Computed values

Ca2 Ge1 O4 (Pnma)
functional: r²SCANh
net moment: 0.0 μB/atom

Tm-Rh-Cd compound Tm<sub>3</sub>Rh<sub>4</sub>Cd (R-3m), (0001) surface
functional: DFT-r2SCAN
work function: 4.0 eV

Mg-Ni-Ga compound Mg<sub>2</sub>Ni<sub>2</sub>Ga (C2/c), (1 0 1) surface, nonmagnetic calculation
functional: DFT-r2SCAN
work function: 4.2 eV

BiZn2VO6 (Pnma)
functional: DFT-r2SCAN
computed band gap: 3.0 eV
observed: BiZn2VO6 (P-1): band gap 2.4 eV (powder, diffuse reflectance)